Calculated properties

Mn$_2$CoAl (F$\bar{4}$3m, no. 216) by r2SCAN => magnetic moment 0.49 μB per atom [lab value: saturation moment per atom = 0.5 μB (polycrystal, 5 K, SQUID magnetometry)]
Lu$_4$V$_3$MoO$_{14}$ (R$\bar{3}$m, no. 166) by r2SCAN+U => magnetic moment 0.23 μB per atom
LiMnNiSi (P4/nmm, no. 129) by r2SCAN => magnetic moment 1.02 μB per atom
KBF$_4$ (potassium borofluoride) (F$\bar{4}$3m, no. 216) by HSE06 => magnetic moment 0.00 μB per atom